| Compound | Space group | Case | Method | Remark | Result | experiment |
|---|---|---|---|---|---|---|
| rock salt NaF | - | - | DFT (PBE) | - | lattice parameter along the a axis 4.695 angstrom; density 2.695 g/cc; ⟨d_NN⟩ 2.348 angstrom; shortest Na nearest-neighbour distance 2.348 angstrom; distance from sodium to the furthest atom in its first coordination sphere 2.348 angstrom | a = 4.62 Å (298 K), density 2.804 g/cm³ (rock salt, X-ray density) |
| cubic TiO2 | Fm-3m | - | GW (G0W0@LDA) | - | theoretical E_g (direct) 2.989 eV | TiO2 (anatase, I41/amd): smallest direct gap 3.5 eV |
| K4NaCl5 | I4/mmm | at 4 GPa | r2SCAN+rVV10 | doubtful: it includes the strain energy of another functional's geometry | enthalpy with the I4/m phase taken as zero 9.950 meV per atom | - |
| CoMnTe2 | Pmma | (001)-plane biaxial strain: -3%, cell clamped out of plane | SevenNet-l3i5 (machine-learned potential) | - | energy relative to the unstrained structure 36.54 meV per atom; average in-plane stress (σ_xx + σ_yy)/2 (tensile > 0) -12.57 GPa | - |
| ordered In0.375Ga0.625Se0.75S0.25 | P3m1 | - | rev-vdW-DF2 | - | electron band mass 0.10 m₀ | - |
| CrMn3GeO7 | P63 | - | PBE+U | - | ΔE_f -2.1 eV atom⁻¹ | - |
| NiCo3Si8 | Cmmm | - | BLYP | - | DOS near E_F (about ±0.4 eV) 0.272 states/eV per atom | - |
| hcp Ag | - | - | PW91 | doubtful | mean magnitude of the group velocity on the Fermi surface 13.60 10⁵ m/s | - |
| ordered Hf0.75Ti0.25O2 | Pmm2 | - | DFT (PBE) | - | density 8.920 g/cc; ⟨d_NN⟩ 1.997 angstrom; lattice parameter along the a axis 3.531 angstrom; b 7.132 angstrom; c 5.258 angstrom; average nearest-neighbor distance at the 4-coordinate Ti site 1.948 angstrom | - |
| BiSbSeTe2 | Cm | - | PBE+D3(BJ) | - | V/N 30 Å^3/atom | - |
| ordered Mg0.2Zn0.8O | Imm2 | +1.2% [010] uniaxial strain | rigid-ion Morse (force field) | - | V/N 12 Å^3/atom | - |
| Mg2CdZnO4 | C2/m | - | DFT (PBEsol) | - | ΔE_f -2.0 eV atom⁻¹ | - |
| ordered MnSe0.5Te0.5 | P-6m2 | (0001)-plane biaxial strain: +2.4%, cell clamped out of plane | DFT (PBE) | - | ⟨d_NN⟩ 2.780 angstrom; shortest Te nearest-neighbour distance 2.868 angstrom; distance from tellurium to the furthest atom in its first coordination sphere 2.868 angstrom | - |
| KLiBr3 | R-3c | - | PET-OMat-S (machine-learned potential) | without LO-TO splitting | highest Γ-point phonon frequency 213 cm⁻¹ | - |
| WNb | P4/mmm | - | DFT (PBEsol) | - | theoretical energy gap 0.0 eV | - |
| AlSrS2F | P4/mmm | - | PET-MAD-S 1.6 (machine-learned potential) | - | lowest Γ-point phonon frequency excluding acoustic modes (imaginary reported as negative) 107.0 cm⁻¹ | - |